{"compound": "Hf2Cd", "space_group": "I4/mmm", "method": "PET-OMAD-S (machine-learned potential)", "Hill-averaged shear modulus GH [GPa]": 40.57, "aggregate Young's modulus Y (VRH) [GPa]": 104.7, "c11 [GPa]": 162.2, "c12 [GPa]": 29.27, "c13 [GPa]": 61.51, "c33 [GPa]": 120.6}
{"compound": "scheelite-type SrMoO4", "observed": "C13 48 GPa (ultrasound velocities), C33 104 GPa (tetragonal, single crystal, 298 K), C44 34.9 GPa (ultrasound velocities), Poisson's ratio 0.301 (Hill average from single-crystal elastic constants, ultrasonic pulse), longitudinal speed of sound 5.106 km/s (298 K, Hill average from single-crystal elastic constants, ultrasonic pulse), transverse speed of sound 2.712 km/s (Hill average from single-crystal elastic constants, ultrasonic pulse)", "method": "PBEsol", "c13 [GPa]": 46.08, "c33 [GPa]": 104.3, "c44 [GPa]": 33.74, "Poisson's ratio from the Hill-averaged bulk and shear moduli": 0.298, "aggregate compressional wave velocity VP [km s⁻¹]": 4.957, "polycrystalline shear wave velocity [km s⁻¹]": 2.660}
{"compound": "defect chalcopyrite ZnAl2Se4", "observed": "band gap 3.5 eV (single crystal, 298 K)", "method": "PBEsol+D3", "computed band gap Eg [eV]": 2.32}
{"compound": "rock-salt BaS", "system": "biaxially strained by -1.5% in the (111) plane", "method": "PBEsol", "electron band mass [m_0]": 0.42}